Calculated properties

Compound	Symmetry	Case	Method	Remark	Result	experimental value
Au8Mg3	C2/m	-	PET-OMat-S (machine-learned potential)	-	shear modulus (Hill average) 29.60 GPa; Young's modulus (Hill average) 81.31 GPa; Poisson's ratio (Hill average) 0.373; longitudinal speed of sound in a polycrystal 3.235 km/s; transverse speed of sound in a polycrystal 1.454 km/s; elastic Debye temperature 187.1 K	-
ScGaF6	R-3	-	PBEsol	-	formation energy -3.31 eV/atom	-
MnCoPd₂Ni₂	No. 10	-0.75% [010] uniaxial strain	HSE06	-	computed band gap 0.00 eV	-
KZrTe₂	No. 160	-	TPSS	-	density of states within about 0.2 eV of the Fermi level 0.594 states/eV per atom; mean Fermi velocity 3.766 10⁵ m/s	-
PtAg₃	No. 221	[001]–[110] shear strain: +1.2%	PBEsol	-	density of states within about 0.2 eV of the Fermi level 0.296 states/eV per atom; mean Fermi velocity 8.214 10⁵ m/s; energy relative to the unstrained cell 0.408 meV/atom; shear stress 0.730 GPa	-
MoTe₂	-	nanosheet, biaxial strain ε∥ = +3.2%	r2SCAN	doubtful: the average over energy may be far from the value at the Fermi level itself, and can even change the other way	density of states within about 0.2 eV of the Fermi level 0.189 states/eV per atom	-
ε-InSe	No. 187	-	r2SCAN+D3(BJ)	-	density 5.443 g/cm³; mean distance to the nearest neighbour 2.643 Å; lattice constant a 4.023 Å; lattice constant c 16.88 Å; shortest distance from In to another atom 2.643 Å	a = 4.005, c = 16.64 Å (X-ray diffraction); InSe (rhombohedral, R3m): density 5.53 g/cm³
InGa₃AsSb₃	No. 38	constrained to the InAl₃AsSb₃ lattice	HSE06	-	computed band gap 0.44 eV	-